Calculated properties

compound & symmetry & case & theory & remark & result & experiment \\
\hline
Nb5Al2C3 & R-3m & - & SevenNet-l3i5 (machine-learned potential) & - & isotropic shear modulus μ (Hill approximation) 78.90 GPa; Young's modulus (Voigt–Reuss–Hill average) 207.1 GPa; single-crystal elastic constant C11 290.1 GPa; single-crystal elastic constant C12 128.6 GPa; single-crystal elastic constant C13 135.9 GPa; single-crystal elastic constant C33 277.5 GPa & - \\
WSnO5 & Pm, #6 & +2.25% biaxial strain in the (010) plane, other dimensions held & PBE0@PBE & - & computed smallest valence-to-conduction band gap at the same k-point 4.044 eV & - \\
barium titanium selenide & Amm2, #38 & - & r2SCAN meta-GGA & - & formation enthalpy -1.66 eV/atom & - \\
RuCo & P4/mmm, #123 & - & r2SCAN meta-GGA & doubtful & formation enthalpy 0.25 eV/atom & - \\
InScO3 & R3c, #161 & -0.5% biaxial strain in the (10-10) plane & HSEsol & - & computed Eg 4.36 eV & - \\
CrMoO6 & Pm, #6 & - & PBE+D3(BJ) & - & density 3.392 g/cc; average nearest-neighbor distance 1.667 Å; unit-cell edge length a 4.295 Å; b 6.141 Å; c-axis length 4.948 Å; ∠(a, c) of the conventional cell 113.8 degrees & - \\
Sc2Ti2O7 & C2/m & +0.75% biaxial strain in the (010) plane & PET-OMat-S (machine-learned potential) & - & V/N 13.5 Å3/atom & - \\
1T-hafnium diselenide & P-3m1, #164 & - & DFT-LDA & doubtful: the gap is so narrow that the bands may be crossed or inverted & computed smallest valence-to-conduction band gap at the same k-point 1.187 eV & smallest direct gap = 2.02 eV (1T, reflectivity) \\
Ga3InSe3S & P3m1, #156 & -1.2% biaxial strain in the (0001) plane & PBE+D3(BJ) & - & unit-cell edge length a 3.748 Å; c-axis length 16.14 Å; density 5.014 g/cc; average nearest-neighbor distance 2.472 Å; minimum first-shell distance around Ga 2.442 Å; maximum first-shell bond length around gallium 2.621 Å & - \\
PtNi & Pm-3m, #221 & at 1.5 GPa & DFT (PBEsol) & - & V/N 12.7 Å3/atom & - \\
magnesium tantalate & P-42_1m, #113 & - & RPBE & - & harmonic average of the effective mass of holes over crystal directions 2.197 m₀ & - \\
SnSi5 & P2_1/m, #11 & +2% biaxial strain in the (001) plane & r2SCAN+rVV10 & - & harmonic average of the effective mass of holes over crystal directions 0.228 m₀; strain energy Es 10.45 meV per atom; average in-plane stress (σxx + σyy)/2 (tensile > 0) 3.659 GPa & - \\
ScGe2SbS5 & - & nanosheet & DFT (PBE) & - & average electron effective mass 2.48 m₀ & - \\
TiBi2MgO6 & R3, #146 & - & DFT-LDA & doubtful & harmonic average of the effective mass of holes over crystal directions 2.034 m₀ & - \\
hexagonal boron nitride & - & started as P63/mmc & GFN1-xTB (tight binding) & - & V/N 9.2 Å3/atom & volume = 9.04 Å³/atom (diffraction) \\
GaGeInO4 & R3m, #160 & - & DFT-LDA & - & computed smallest valence-to-conduction band gap at the same k-point 1.674 eV & - \\